Crystal  Symmetry  Case  Theory  Result  experiment
La3NbO7  Pnma  -1.2% biaxial strain in the (100) plane  PET-OMat-S (machine-learned potential)  volume 15.3 Å³/atom  unstrained La3NbO7 (Pnma): volume = 14.94 Å³/atom (diffraction)
FeCo4Cu3  Pmmm, #47  (100) in-plane biaxial strain of +3%, no out-of-plane cell relaxation  PBEsol  net magnetic moment 1.18 μB/atom  -